Calculated properties

* Ba4Zn [I4/mmm]: PET-OMAD-S (machine-learned potential) volume per atom 47.0 Å³ per atom
* InCu3 [Pm-3m]: DFT-LDA volume per atom 13.1 Å³ per atom
* PdBaGe3 [I4mm], at 2 GPa: DFT (PBEsol) volume per atom 20.6 Å³ per atom
* TaCsOBr2Cl2 [C2]: r2SCAN meta-GGA volume per atom 28.5 Å³ per atom
* Mg3Cs2SiAs4 [C222]: DFT (PBEsol) volume per atom 27.6 Å³ per atom
* AgHg2GaTe4 [I-42m]: WC volume per atom 32.7 Å³ per atom
* AgIrSc2 [Fm-3m]: DFT (PBEsol) volume per atom 17.5 Å³ per atom
* Bi2TiZr3P2 [P3m1]: PET-OMat-S (machine-learned potential) volume per atom 21.4 Å³ per atom
* InCu2 [Cmcm]: CHGNet 0.3.0 (machine-learned potential) volume per atom 15.7 Å³ per atom
* Sn2Cu2Sr [C2/m]: r2SCAN meta-GGA volume per atom 22.4 Å³ per atom
* In7P2As2Sb3 [I-4m2]: DFT (PBEsol) volume per atom 30.0 Å³ per atom
* WNbSSe3 [P3m1], at 4 GPa: rev-vdW-DF2 volume per atom 19.4 Å³ per atom
* Au3BaB2 [P6/mmm]: r2SCAN meta-GGA volume per atom 16.8 Å³ per atom
* Al6As5Sb [Pmm2]: DFT (PBEsol) volume per atom 23.8 Å³ per atom
* Al2GaScN4 [P4mm], at 6 GPa: PET-MAD-S 1.6 (machine-learned potential) volume per atom 9.2 Å³ per atom
* Al2NiPd3La2 [P3m1]: PET-OMat-S (machine-learned potential) volume per atom 20.5 Å³ per atom
* ZnAs2 [I4122]: r2SCAN meta-GGA volume per atom 21.5 Å³ per atom [experimental value: ZnAs2 (P21/c): volume = 23.29 Å³/atom (diffraction)]
* Sn2Cd2AsSb3 [C2], ε_[100] = +1.5%, uniaxial: DFT (PBEsol) volume per atom 32.7 Å³ per atom
* NiAuYGe2 [I-4m2]: PET-OMat-S (machine-learned potential) volume per atom 18.1 Å³ per atom
* CaCo2SiGa [I4mm]: HSE06 hybrid DFT volume per atom 15.6 Å³ per atom
* GaAu2Mn [Fm-3m]: DFT-LDA volume per atom 15.2 Å³ per atom
* SnHgAg2STe3 [Cm], at 2 GPa: r2SCAN meta-GGA volume per atom 29.9 Å³ per atom
* NbHf2LaO8 [I-4]: MACE-MPA-0 (machine-learned potential) volume per atom 12.6 Å³ per atom
* Nb2TaSe6H3 [Cm]: rVV10 volume per atom 17.4 Å³ per atom